Computed values

crystal & space group & system & method & mean atomic volume [Å3/atom] & measured \\
\hline
Sc$_{2}$Sb$_{2}$SeTe$_{5}$ & #8 & - & LDA & 28.0 & - \\
TiVO$_{4}$ & #14 & - & MACE-MPA-0 (machine-learned potential) & 10.6 & - \\
alpha-NiS & #194 & +1.5% uniaxial strain along [1-100] & PET-OMat-S (machine-learned potential) & 13.4 & unstrained NiS (P63/mmc): volume = 13.71 Å³/atom (300 K, diffraction) \\
HfSiO$_{4}$ & #65 & - & PBEsol & 10.2 & HfSiO4 (I41/amd): volume = 10.73 Å³/atom (diffraction) \\
TiV$_{3}$O$_{8}$ & #10 & +1% biaxial strain in the (001) plane & SevenNet-0 (machine-learned potential) & 10.5 & - \\
SrPtZn & #46 & +0.8% biaxial strain in the (001) plane & PBE & 22.9 & - \\
Ni$_{6}$TlAlN$_{2}$ & #123 & +2.25% biaxial strain in the (001) plane & r2SCAN & 11.3 & - \\
hexagonal diamond Si & P63/mmc & +3% biaxial strain in the (0001) plane & SCC-DFTB (tight binding) & 21.3 & unstrained Si (Fd-3m): volume = 20.02 Å³/atom (300 K, diffraction) \\